DFT results

1. Bi3SbSe3Te3 [Cm]: PBE+D3(BJ) mean distance from Se to its 3 nearest neighbours 2.870 Å
2. Cu3Zn2 [Immm]: PBE volume 12.9 Å³/atom
3. Cd2N4WZn [Pc]: PBEsol electron effective mass 0.74 m_e
4. rocksalt NZr [Fm-3m], (0 0 1)-oriented surface, film thickness 20.5 Å: PBE+rVV10L work function 2.33 eV [measured: NZr (Fm-3m): work function = 3.9 eV]
5. NiSb2 [Pnnm]: PBE volume 21.6 Å³/atom [measured: volume = 20.95 Å³/atom (diffraction)]
6. Pt [Fm-3m]: revPBE density of states within about 0.2 eV of the Fermi level 1.840 states/eV per atom, mean Fermi velocity 4.205 10⁵ m/s
7. As4SeS5, sheet: HSEsol ionization potential 6.56 eV
8. HfTi3O8 [C222], V substituting for Ti (site 1 of 2), 1 in 9: PBEsol substitution energy 2.65 eV